DFT-PBEsol run on Cd2Pb3S2Te3 [Cm] finished: crystal density = 7.760 g/cm^3, mean NN distance = 2.880 Å, lattice parameter a = 14.43 Å, lattice parameter b = 4.268 Å, c-axis lattice parameter = 10.36 Å, interaxial angle β in the conventional cell = 119.8 °
DFT (LDA) run on BaPbO2 [P4/mmm] finished: formation energy per atom = -2.1 eV per atom
MACE-MPA-0 (machine-learned potential) run on CuCoRuTi [Pmmm] (remark: doubtful: it relaxed to a cell whose proportions differ from the given one's by over 8%) finished: formation energy per atom = -0.2 eV per atom
revTPSS run on Sc4SnTe7 [P-3m1] finished: calculated electronic band gap = 0.3 eV
DFT-r2SCAN run on FeLaCN [P4/nmm] finished: formation energy per atom = -0.6 eV per atom
DFT-r2SCAN run on RuAgNaCl6 [P312] finished: formation energy per atom = -1.0 eV per atom
OFR2 run on Mo2W5 [R-3m] finished: DOS near E_F (about ±0.2 eV) = 0.492 states/eV per atom
SevenNet-l3i5 (machine-learned potential) run on TiPtMo [Cmmm] (remark: doubtful: it relaxed to a cell whose proportions differ from the given one's by over 8%) finished: G_VRH = 50.20 GPa, E_VRH = 139.5 GPa, Poisson's ratio from the Hill-averaged bulk and shear moduli = 0.389, longitudinal sound velocity v_l (polycrystalline) = 4.814 km/s, shear sound speed (polycrystalline) = 2.051 km/s, Debye temperature derived from elastic moduli = 275.6 K
DFT (LDA) run on SiPtGe [Pnma] finished: DOS near E_F (about ±0.4 eV) = 0.419 states/eV per atom
DFT-PBEsol run on HgCuNaSiS4 [I-4] finished: CBM effective mass = 0.18 mₑ
DFT-PBEsol run on AuPbF5 [P-1] finished: Debye temperature derived from elastic moduli = 138.9 K
LDA (VWN) run on Sr2Ca2AsBiO [I4mm], -3% biaxial strain parallel to (110) finished: calculated electronic band gap = 0.7 eV
SevenNet-l3i5 (machine-learned potential) run on BePbSTe [I-4m2] finished: volume = 25 Å^3/atom
LAK run on Cs2SnClBr5 [I4mm] (remark: doubtful) finished: m_h* (harmonic average over directions) = 1.252 mₑ
DFT-r2SCAN run on AlScLu2O6 [C2/m], uniaxial strain ε = -1.5% along [010] finished: lattice parameter a = 9.289 Å, lattice parameter b = 5.285 Å, c-axis lattice parameter = 5.330 Å, crystal density = 7.836 g/cm^3, mean NN distance = 1.970 Å, shortest Lu–neighbor distance in the first coordination shell = 2.172 Å
Stillinger-Weber (force field) run on Zn2Cd2S2SeTe [C2] finished: volume = 25 Å^3/atom
TM run on purple plague (Al2Au) [Fm-3m], uniaxial strain ε = -2% along [110] finished: volume = 18 Å^3/atom [measured: unstrained Al2Au (Fm-3m): volume 18.00 Å³/atom (diffraction)]
PET-OMAD-S (machine-learned potential) run on Nb2S2SeTe, sheet finished: formation energy per atom = -0.9 eV per atom
DFT-r2SCAN run on CuMnBa4Si6 [Fmm2] (remark: not the ground state) finished: B_0 = 55 GPa
DFT-PBEsol run on Sn6SSeTe4 [Cm], lattice parameters set to Zn6SSeTe4 values finished: mean NN distance = 2.788 Å, average distance from the Sn site to its first coordination shell = 2.899 Å
DFT-PBEsol run on InSb [Pmna], +3% strain along [001], no Poisson relaxation finished: DOS near E_F (about ±0.4 eV) = 0.539 states/eV per atom, uniaxial stress (tension positive) = 2.709 GPa
PBEsol+DMFT run on Ti2HfC [P63/mmc] finished: largest local d moment surviving at long times in the paramagnet = 0.021 μ_B, maximum instantaneous local moment of a d shell = 1.552 μ_B, quasiparticle mass enhancement factor m*/m_b = 1.082
r²SCAN+D3(BJ) run on Zn2Sn3CaO6 [Cmm2] finished: volume = 17 Å^3/atom
DFT (LDA) run on NiAs-type SnIr [P6_3/mmc], -1.5% biaxial strain parallel to (11-20) finished: DOS near E_F (about ±0.2 eV) = 0.434 states/eV per atom, average electron speed at the Fermi level = 7.106 10⁵ m/s, strain energy = 6.325 meV/atom, mean in-plane stress (negative in compression) = -3.450 GPa
MACE-MPA-0 (machine-learned potential) run on Fe4Mn [C2/m], +2.4% biaxial strain parallel to (001) finished: volume = 12 Å^3/atom
DFT (LDA) run on ZnPt4Fe [P4/mmm], -1.5% biaxial strain parallel to (001) finished: volume = 14 Å^3/atom
DFT-r2SCAN run on Al3InPAs3 [Pmm2] finished: G_VRH = 41.57 GPa, E_VRH = 105.3 GPa, Poisson's ratio from the Hill-averaged bulk and shear moduli = 0.266, Vickers hardness H_V from an empirical formula = 6.278 GPa, longitudinal sound velocity v_l (polycrystalline) = 5.717 km/s
DFT-PBEsol run on Cd2Zr5C3 [R-3m] finished: B_0 = 126 GPa
DFT-PBEsol run on Zn4SSe3 [Pmn2_1] finished: formation energy per atom = -0.7 eV per atom
DFT-PBEsol run on TlIrNbLi [F-43m], lattice parameters set to LiNbIrAl values finished: m_h* (harmonic average over directions) = 0.237 mₑ, G_VRH = 83.36 GPa, E_VRH = 226.7 GPa, single-crystal elastic constant C11 = 329.3 GPa, single-crystal elastic constant C12 = 239.2 GPa
DFT (LDA) run on BaIn6Al2 [P4/mmm] finished: volume = 25 Å^3/atom
DFT (LDA) run on Rb2LiAuH6 [I4/mmm] finished: CBM effective mass = 0.64 mₑ